Experimentally, Si (Fd-3m) has a highest zone-centre phonon of 520 cm⁻¹ (Raman scattering). Tersoff (force field) gives diamond cubic elemental silicon (remark: without LO-TO splitting) an ω_max(Γ) of 536 cm^-1.
In experiments on unstrained TiO2 (rutile, P42/mnm), the highest zone-centre phonon is 826 cm⁻¹ (Raman). DFT-r2SCAN gives titania-II (+1% uniaxial deformation along [001]) (remark: without LO-TO splitting) an ω_max(Γ) of 820 cm^-1.